Calculated properties

Measurements on PbO (P4/nmm) find a volume of 19.83 Å³/atom (295 K, diffraction). r2SCAN predicts that lead(II) oxide (space group P4/nmm) has a volume of 21 Å³ per atom.

PBE predicts that LaCoIrSi2 (space group I-4m2) has a density of 8.69 g/cm³, an energy above competing phases of 1 meV/atom, a cohesive energy of 6.02 eV/atom and a states at Fermi level of 0.45 per eV per atom.

r2SCAN+U predicts that Cs7V2I7Br4 (space group C2/m) has a formation energy of -1.6 eV per atom.

r2SCAN predicts that Fe7Ir (space group Im-3m) has a net magnetic moment of 2.5 μB per atom.

GW (G0W0 from r2SCAN) gives cubic perovskite lithium barium hydride a calculated band gap of 4.3 eV.

r2SCAN predicts that LiAg4As2 (space group R-3m) has a volume of 18 Å³ per atom.

r2SCANh gives NaLi2AuO2 (space group Pnnm) a net magnetic moment of 0.0 μB per atom.

HSEsol gives Ag7Br9 (space group Imm2) a density of 5.87 g/cm³ and an energy above competing phases of 45 meV/atom.

r2SCAN gives Cs2NaFeF6 (space group Fm-3m) a density of 4.60 g/cm³, an energy above competing phases of -34 meV/atom and a cohesive energy of 4.18 eV/atom.

r2SCAN predicts that KRh2Te2 (space group I4/mmm) has a net magnetic moment of 0.2 μB per atom.

Experimentally, YVO4 (I41/amd) has a Young's modulus of 133 GPa. r2SCAN predicts that scheelite-type yttrium orthovanadate (space group I41/a) has a shear modulus of 64 GPa and a Young's modulus of 169 GPa.

When MgSe (zincblende, F-43m) is measured, the band gap is 4.0 eV. r2SCANh gives rock-salt magnesium selenide a calculated band gap of 3.0 eV.

an independent-particle absorption spectrum (r2SCAN+rVV10, shifted to HSE06's gap) gives Ca2HfO4 (space group P21/c) (gap: HSE06, wavelength: 589, thickness: 500) a Abbe number of 43.5.

HSE06 gives HgGaCl4 (space group P-1) a calculated least direct gap of 4.00 eV.

r2SCAN predicts that Li2RhPb (space group R-3m) has a formation energy of -0.3 eV per atom.

HSE06 gives Ba2SnTcO6 (space group P4/mmm) a volume of 14 Å³ per atom.